Task: estimate the TASK result for Al<sub>4</sub>GaN<sub>5</sub> (No. 71).
Answer: average electron effective mass 0.65 mₑ

Q: What does HSEsol give for a (11-20)-oriented Au<sub>3</sub>In<sub>3</sub>Sb surface (No. 148) (8.3 Å film) (remark: doubtful: it includes the strain energy of another functional's geometry)?
A: The surface energy is 0.35 J m-2.

Task: estimate the DFT-PBEsol result for a neutral oxygen monovacancy (VO) (site 7 of 7) in O<sub>7</sub>Ta<sub>2</sub>Th (No. 2) (40-atom cell, from the pure elements) (remark: doubtful: it relaxed to a cell whose proportions differ from the given one's by over 8%).
Answer: E<sub>f</sub> 5.36 eV

Task: estimate the rMS-RPBEl result for O<sub>6</sub>RaSb<sub>2</sub> (No. 162).
Answer: computed minimum direct energy gap 3.554 eV

Task: estimate the DFT (r2SCAN) result for a (001)-oriented Cu<sub>2</sub>In surface (No. 63) (6.4 Å film).
Answer: electron work function 4.43 eV

Q: What does DFT-PBEsol give for rutile-type IrO<sub>2</sub>?
A: The ΔE<sub>f</sub> is -0.88 eV/atom.
When it is measured, the formation enthalpy is -57.4 kcal/mol (298 K).

Task: estimate the DFT-PBEsol result for a (010)-oriented Lu<sub>2</sub>S<sub>2</sub>Te surface (No. 71) (13.1 Å film).
Answer: surface energy 0.46 J m-2

Task: estimate the DFT (LDA) result for a freestanding sheet of Pt<sub>3</sub>Se<sub>7</sub>TaTe (No. 6) (1 layer).
Answer: electronic DOS in a window of about ±0.2 eV centered on the Fermi energy 0.395 states/eV per atom

Task: estimate the DFT-PBEsol result for a (100)-oriented Au<sub>2</sub>Cu<sub>4</sub>Pt<sub>3</sub> surface (No. 12) (4.0 Å film).
Answer: electron work function 4.97 eV

Task: estimate the r2SCAN+rVV10 result for ScPd6Pb2 (P-62m).
Answer: electronic DOS in a window of about ±0.4 eV centered on the Fermi energy 0.306 states/eV per atom

Task: estimate the DD-RSH-CAM result for r-BN (R3m).
Answer: computed largest spacing between adjacent energy levels near the Fermi level 6.635 eV and computed energy gap between occupied and unoccupied states 6.635 eV
Experiment gives it an optical gap of 5.95 eV (3-layer polytype, 8 K, micro-photoluminescence).

Task: estimate the PET-OMat-S (machine-learned potential) result for Ge<sub>2</sub>PtTi<sub>6</sub> (No. 189).
Answer: atomic volume 16.6 Å³ per atom